{"formula": "Pt2NiRu", "sg": "#225", "xc": "LDA (VWN)", "magnetic moment [μB/atom]": 0.40}
{"formula": "theta-MnN", "case": "+2.4% biaxial strain in the (001) plane", "xc": "WC", "magnetic moment [μB/atom]": 0.00}
{"formula": "RuMnHf2", "sg": "#225", "case": "on the lattice of Ta2MnRu", "xc": "DFT (LDA)", "magnetic moment [μB/atom]": 0.00}
{"formula": "CuVTa2", "sg": "#131", "xc": "DFT-HSE06", "magnetic moment [μB/atom]": 0.59}
{"formula": "Mn2FeGa", "sg": "F-43m", "case": "-2% biaxial strain in the (001) plane", "observed": "unstrained Mn2FeGa (tetragonal Heusler (D0_22-type), I4/mmm): saturation moment per atom = 0.1775 μB (5 K, magnetometry)", "xc": "DFT-r2SCAN", "magnetic moment [μB/atom]": 1.78}
{"formula": "Ir2CoNi", "sg": "C2/m", "xc": "PBEsol+SOC", "magnetic moment [μB/atom]": 0.59}
{"formula": "NiMoTi2", "sg": "#225", "case": "on the lattice of Ti2MoAl", "xc": "MVS", "magnetic moment [μB/atom]": 0.00}
{"formula": "Ti2Ba3Se6", "sg": "#139", "xc": "DFT (LDA)", "remark": "doubtful", "magnetic moment [μB/atom]": 0.00}
{"formula": "Co2CaO6", "sg": "#162", "case": "+2.25% uniaxial strain along [11-20]", "xc": "optB86b-vdW", "magnetic moment [μB/atom]": 0.45}
{"formula": "EuSi2", "sg": "#191", "xc": "PBEsol+U", "remark": "not the ground state", "magnetic moment [μB/atom]": 2.33}
{"formula": "MnMgGe", "sg": "#129", "xc": "DFT-HSE06", "magnetic moment [μB/atom]": 1.40}
{"formula": "PtVS2Se2", "sg": "#156", "xc": "r2SCAN+D3(BJ)", "magnetic moment [μB/atom]": 0.18}
{"formula": "L10 FePt", "sg": "P4/mmm", "observed": "net moment = 1.7 μB/atom", "xc": "r2SCAN-L", "magnetic moment [μB/atom]": 1.69}
{"formula": "VGdO4", "sg": "#125", "case": "-1% uniaxial strain along [110]", "xc": "DFT-PBEsol", "magnetic moment [μB/atom]": 1.17}
{"formula": "In4NiCoCa2", "sg": "#38", "case": "on the lattice of Ca2NiAuIn4", "xc": "DFT (LDA)", "magnetic moment [μB/atom]": 0.06}
{"formula": "Ba2CoZnO2Se2", "sg": "P3m1", "case": "on the lattice of Sr2CoZnO2Se2", "xc": "DFT-HSE06", "magnetic moment [μB/atom]": 0.38}
{"formula": "AlMn3", "sg": "#225", "xc": "DFT-HSE06", "remark": "not the ground state", "magnetic moment [μB/atom]": 3.11}
{"formula": "VCa3O4", "sg": "#13", "xc": "TM", "magnetic moment [μB/atom]": 0.00}
{"formula": "InFe2Sc", "sg": "#225", "xc": "WC", "magnetic moment [μB/atom]": 0.79}
{"formula": "Fe4VMg", "sg": "#216", "xc": "PBEsol+SOC", "remark": "doubtful", "magnetic moment [μB/atom]": 1.00}
{"formula": "D019 Fe3Sn", "sg": "P63/mmc", "case": "+1% uniaxial strain along [1-100]", "observed": "Fe3Sn (P63/mmc): net moment = 1.7 μB/atom (at 2 K, by SQUID magnetometry, on a single crystal)", "xc": "r2SCAN+rVV10", "magnetic moment [μB/atom]": 1.99}
{"formula": "MgPt2Ni", "sg": "Cmmm", "case": "+4.5% shear strain between [010] and [100]", "xc": "r2SCAN+rVV10", "magnetic moment [μB/atom]": 0.27}
{"formula": "Ti2CrMn2Fe", "sg": "C2/m", "xc": "DFT-PBEsol", "magnetic moment [μB/atom]": 0.32}
{"formula": "Fe5Mn", "sg": "#216", "case": "at 5 GPa", "xc": "DFT-HSE06", "remark": "doubtful: the run may have ended in a false, metastable or unconverged electronic or spin state", "magnetic moment [μB/atom]": 2.97}